At the r²SCAN level, TlOsBr$_{6}$ (space group R$\bar{3}$m) (under uniaxial strain of -0.75% in the [11$\bar{2}$0] direction) shows a c-axis lattice parameter of 8.528 angstrom, a ρ of 5.646 g/cm^3, an average nearest-neighbour interatomic distance of 2.591 angstrom, a minimum distance from Br to its nearest neighbors of 2.465 angstrom and a longest Br bond length in the first coordination shell of 2.467 angstrom. According to r2SCAN+D3(BJ), C$_{28}$H$_{22}$O$_{2}$S$_{4}$ (space group P2$_{1}$/c) (at p = 1 GPa) (remark: doubtful: two programs disagree under rVV10) has a c-axis lattice parameter of 20.29 angstrom and a volumetric strain of -6.504 %. Experiment gives C28H22O2S4 (P21/c) a = 10.771, b = 5.514, c = 20.877 Å (single crystal, 293 K, single-crystal X-ray diffraction, on the paper's own axes).